Simulation summary

With DFT (PBEsol), we obtain for rutile SnO2 (P42/mnm) (-0.5% biaxial strain in the (001) plane) a hole mass (harmonic mean over directions) of 1.388 m_e, a shear modulus (Hill average) of 88.57 GPa, a Young's modulus (Hill average) of 231.4 GPa, an elastic constant C11 of 237.2 GPa and an elastic constant C12 of 172.1 GPa. As measured, unstrained SnO2 (P42/mnm) has a Young's modulus of 236 GPa (298 K) and a C12 of 177 GPa (single crystal, ultrasonic pulse superposition). As measured, unstrained SnO2 (cassiterite (rutile structure), P42/mnm) has a shear modulus of 101.8 GPa (298 K, isotropic average) and a C11 of 261.7 GPa (298 K).